Computed values

compound, space group, case, functional, remark, result, expt.
tetragonal F4Xe, No. 87, pressurized to 4 GPa, rVV10, -, average volume per atom 14 A^3/atom, -
cubic F6MgRb2Zn, No. 225, -, DFT (PBEsol), -, formation enthalpy -2.9 eV atom⁻¹, -
orthorhombic In2MgSn2Zn, No. 72, -, optB88-vdW, -, DOS within ~0.4 eV of EF 0.384 states/eV per atom, -
monoclinic Ag2HfS2Se, No. 12, [010] axis strained uniaxially by +2%, PET-OMat-S (machine-learned potential), -, average volume per atom 24 A^3/atom, -
D022 NbPd3, -, -, MS0, -, DOS within ~0.2 eV of EF 0.427 states/eV per atom; average Fermi velocity 4.760 10⁵ m/s, -
Ni3O, P6322, on the lattice of Ni3N, PBEsol+DMFT, -, maximum long-time d-shell magnetic moment in the paramagnetic phase 0.349 Bohr magnetons; maximum equal-time d-shell moment 1.074 Bohr magnetons; m*/m_band 2.245, -
triclinic C3H6N10Te3, No. 1, pressurized to 2 GPa, r2SCAN+D3(BJ), -, DOS within ~0.4 eV of EF 0.131 states/eV per atom, -
monoclinic Nb2PtSe6, No. 12, biaxially strained by +1.6% in the (010) plane, r2SCAN+D3(BJ), -, DOS within ~0.2 eV of EF 0.173 states/eV per atom; E_strain 3.422 meV/atom; mean in-plane stress σ∥ (positive = tensile) 1.635 GPa, -
trigonal S4SeSn4Te3, No. 156, biaxially strained by +2% in the (0001) plane, HSE06+D3(BJ), -, DOS within ~0.4 eV of EF 0.128 states/eV per atom, -
tetragonal CoPdPt2, No. 123, -, DFT (PBEsol), -, magnetization M 0.7 Bohr magnetons per atom, -
tetragonal Ta3W4, No. 139, -, DFT (PBEsol), -, c33 434.2 GPa; c44 95.84 GPa; ν_VRH 0.330; longitudinal acoustic velocity (polycrystalline average) 4.714 km/s; polycrystalline shear wave velocity 2.373 km/s; Debye temperature derived from elastic moduli 312.0 K, -
hexagonal HfN6Zr5, No. 189, -, r2SCAN+D3(BJ), -, DOS within ~0.4 eV of EF 0.550 states/eV per atom, -
MgZnS2, P-4m2, +1.5% biaxial strain in the (001) plane, DFT (PBEsol), -, E_strain 1.905 meV/atom; mean in-plane stress σ∥ (positive = tensile) 0.971 GPa, -
orthorhombic S4Se4TaW3, No. 44, -, MVS, -, DOS within ~0.4 eV of EF 0.246 states/eV per atom, -
monoclinic AlO4W, No. 12, biaxially strained by +3% in the (100) plane, PET-MAD-S 1.6+D3(BJ) (machine-learned potential), -, average volume per atom 10 A^3/atom, unstrained AlO4W (C2/m): volume = 9.78 Å³/atom (diffraction)
triclinic Br4C4S3, No. 2, -, GLLB-SC, doubtful, hole eff. mass (directional harmonic avg.) 3.805 mₑ, -
trigonal Al2B5InN8, No. 156, -, r2SCAN+D3(BJ)-ATM, -, calculated band-gap energy 0.0 eV, -
trigonal PtS3SnTe, No. 156, [11-20] axis strained uniaxially by +1.6%, r2SCAN+rVV10, -, "DOS within ~0.2 eV of EF 0.217 states/eV per atom; E_strain 1.727 meV/atom; σ (uniaxial, tension positive) 1.657 GPa", -
monoclinic Nb3W2, No. 12, -, r2SCAN meta-GGA, -, Debye temperature derived from elastic moduli 257.4 K, -
hexagonal AuLaSb, No. 194, -, r2SCAN+SOC, doubtful: it includes the strain energy of another functional's geometry, formation enthalpy -1.1 eV atom⁻¹, -
triclinic Al2Ge4La2Sr, No. 2, ordered C2/m structure, r2SCAN meta-GGA, -, average volume per atom 24 A^3/atom, -
Fe3N2, I4/mmm, spins alternating (110) planes, MS-B86bl, -, DOS within ~0.4 eV of EF 0.569 states/eV per atom; largest atomic spin magnetic moment 2.809 Bohr magnetons; energy difference E − E(FM start) 2.82 meV per Fe atom, -
tetragonal CoMn14V, No. 123, -, MACE-MPA-0 (machine-learned potential), -, bulk elastic modulus 116 GPa, -
Rh3Ni7, C2/m, -, DFT (PBEsol), -, calculated band-gap energy 0.0 eV, -
Cu2HgIn2S5, Cm, -, MACE-MPA-0 (machine-learned potential), -, frequency of the lowest Γ-point optical mode (negative values denote imaginary frequencies) 31.10 cm^-1, -
wurtzite-kesterite Ag2S4SiZn, -, "+3% strain along [010], no Poisson relaxation", HSE06 hybrid DFT, -, average nearest-neighbor distance 2.278 Å; min. Si–1NN distance 2.136 Å; distance from Si to its farthest first-shell neighbor 2.150 Å, -
tetragonal C2Mn6O, No. 136, -, DFT (PBEsol), -, magnetization M 1.3 Bohr magnetons per atom, -
orthorhombic As2HfSn2Zr, No. 51, -, SevenNet-l3i5 (machine-learned potential), -, average volume per atom 21 A^3/atom, -
Co5Ni3, Cmmm, +1.5% uniaxial strain along [100], MEAM (force field), -, average volume per atom 11 A^3/atom, -
orthorhombic Ge3Se3SnTe, No. 38, -, HSE06 hybrid DFT, -, formation enthalpy -0.2 eV atom⁻¹, -
rhombohedral AlInTe2, No. 160, -, PET-OMAD-S (machine-learned potential), -, frequency of the lowest Γ-point optical mode (negative values denote imaginary frequencies) 59.37 cm^-1, -
calcium titanate-type Al2MgO4, -, -, DFT-LDA, -, average volume per atom 8 A^3/atom, Al2MgO4 (Fd-3m): volume = 9.42 Å³/atom (diffraction)